DFT results

Task: estimate the HSE06 hybrid DFT result for Ca4 O5 Zn1 (I4).
Answer: lattice parameter a 7.390 angstrom, lattice parameter c 4.784 angstrom, ρ 3.886 g/cc and ⟨d_NN⟩ 2.241 angstrom

Q: What does r2SCAN meta-GGA give for Cd2 S1 Te2 Zn1 (P3m1)?
A: The lowest zone-centre optic mode frequency (negative when imaginary) is 25.58 cm-1.

Q: What does GGA-PBEsol give for Ba1 Bi1 Na1 (F-43m)?
A: The atomic volume is 41.7 Å^3/atom.
When Ba1 Bi1 Na1 (P-62m) is measured, the volume is 36.16 Å³/atom (diffraction).

Q: What does r2SCAN meta-GGA give for Au2ZnCl4 (I-4)?
A: The atomic volume is 24.8 Å^3/atom.

Task: estimate the HSE06 hybrid DFT result for F8 In2 Ta1 (C2/m).
Answer: density of states within about 0.4 eV of the Fermi energy 0.043 states/eV per atom

Q: What does rVV10 give for Bi1 Br3 (C2/m) (under biaxial strain of -0.5% in the (001) plane) (remark: without LO-TO splitting)?
A: The maximum zone-center phonon frequency (no LO-TO splitting) is 159 cm-1.

Q: What does r2SCAN meta-GGA give for Ba1 O6 Se2 Sr1 (R-3) (+0.5% uniaxial deformation along [1-100])?
A: The atomic volume is 18.0 Å^3/atom.

Task: estimate the SCAN result for bromellite (BeO) (under biaxial strain of -1.5% in the (11-20) plane).
Answer: strain energy 5.747 meV per atom and direction-averaged in-plane stress σ_ip (positive for tension) -8.185 GPa

Q: What does rVV10 give for Mo1 Nb2 S8 Zr1 (P3m1)?
A: The degree of spin polarisation around E_F is -9.62 %, the G_H is 21.87 GPa, the Young's modulus (Voigt–Reuss–Hill average) is 57.24 GPa, the C11 is 159.4 GPa, the C12 is 58.40 GPa and the C13 is 11.65 GPa.

Q: What does RPA@r2SCAN give for Mo1 Rh2 Zn1 (P4/mmm)?
A: The ΔH_f is -0.33 eV atom⁻¹.

Q: What does r2SCAN meta-GGA give for CdGa4As4Se (R3m) (remark: without LO-TO splitting)?
A: The maximum zone-center phonon frequency (no LO-TO splitting) is 273 cm-1.

Q: What does r2SCAN meta-GGA give for Ge4 Si1 Sn5 (I-4)?
A: The density of states within about 0.4 eV of the Fermi energy is 0.029 states/eV per atom, the maximum phonon frequency at Γ (simulation cell) is 329.2 cm-1 and the ΔE_mix vs. I-4 Ge₉Si and I-4 Sn₉Si is 32.20 meV per atom.